{"formula": "Cs2PtC2", "sg": "P-3m1", "experiment": "volume = 28.71 Å³/atom (diffraction)", "xc": "PET-OMAD-S (machine-learned potential)", "volume [Å³/atom]": 28.0}
{"formula": "Ta4TiN5", "sg": "P-6m2", "xc": "r2SCAN+SOC", "volume [Å³/atom]": 10.6}
{"formula": "Au₂B", "sg": "P6₃/mmc, no. 194", "case": "lattice fixed to that of Pt₂B", "xc": "r2SCAN", "resistivity times mean free path, ρλ (along c) [10⁻¹⁶ Ω m²]": 7.696}
{"formula": "InPdTi₆", "sg": "Pm3̄, no. 200", "xc": "HSE06", "calculated band gap [eV]": 0.00}